First-principles data

Task: estimate the HSE06 result for CuAgCr2Ti2S8 (Imm2, orthorhombic) (+2% axial strain in the [100] direction).
Answer: largest spin moment on one atom 3.033 μB

Q: What does PBEsol give for wolframite nickel(II) tungstate?
A: The largest spin moment on one atom is 1.506 μB.
When it is measured, the ordered moment is 2.25 μB (for Ni, by neutron diffraction, on a single crystal).

Task: estimate the HSE06 result for Ni3SO6 (R3, rhombohedral) (+1.5% equibiaxial strain in (0001), other strain components zero) (remark: not the ground state).
Answer: largest spin moment on one atom 1.713 μB

Task: estimate the WC result for cubic perovskite CaVO3 (remark: doubtful).
Answer: largest spin moment on one atom 0.000 μB

Task: estimate the PBEsol result for W3MoCrN5 (P3m1, trigonal) (+0.5% axial strain in the [0001] direction) (remark: doubtful).
Answer: largest spin moment on one atom 0.516 μB

Q: What does PBE+U give for La3FeSnO8 (Cmcm, orthorhombic)?
A: The largest spin moment on one atom is 4.180 μB.

Task: estimate the PBE+U result for cobalt monoxide (R3m, rhombohedral) (-1% (0001) biaxial strain).
Answer: largest spin moment on one atom 2.554 μB
When unstrained CoO (Fm-3m) is measured, the ordered moment is 3.8 μB (for Co, bulk).

Q: What does PBE give for nickel gallate (R3m, rhombohedral) (+0.75% axial strain in the [0001] direction)?
A: The largest spin moment on one atom is 1.484 μB, the energy relative to the unstrained cell is 0.370 meV/atom and the uniaxial stress, positive in tension is 1.691 GPa.

Task: estimate the rev-vdW-DF2 result for MoVSe4 (P-6m2, hexagonal).
Answer: largest spin moment on one atom 0.834 μB

Task: estimate the PBEsol result for CuVAsO6 (Cc, monoclinic).
Answer: largest spin moment on one atom 0.624 μB

Task: estimate the PBE+U result for CaTi2Mn2O9 (Pmmn, orthorhombic).
Answer: largest spin moment on one atom 3.030 μB

Q: What does PBE give for FeNiTi2O6 (R3)?
A: The largest spin moment on one atom is 3.666 μB.

Q: What does r2SCAN give for Ag3Fe2TaO6 (C2/m)?
A: The largest spin moment on one atom is 3.670 μB.

Task: estimate the PBE result for O3-type sodium chromium disulfide.
Answer: largest spin moment on one atom 2.930 μB
In experiments on it, the ordered moment is 3 μB (O3-type layered, rhombohedral, for Cr, quoted experimental value).

Q: What does AM05 give for Zn2TiMnO6 (P4/mmm) (remark: not the ground state)?
A: The largest spin moment on one atom is 2.419 μB.

Task: estimate the PBE result for Ba3TaTi2O9 (P4/mmm) (-4.5% uniaxial strain along [100]).
Answer: largest spin moment on one atom 0.001 μB, energy relative to the unstrained cell 25.38 meV/atom and uniaxial stress, positive in tension -13.88 GPa